Simulation summary

scrutinyite-type SnO₂(010) slab, 8.7 Å film | revPBE+D3(BJ) | ionization energy 7.11 eV; vs experiment: SnO2 (rutile, P42/mnm): ionisation energy = 8.5 eV
ordered Hf₀.₂Zr₀.₈O₂(101) slab [No. 87], 8.5 Å film | PBEsol | ionization energy 6.37 eV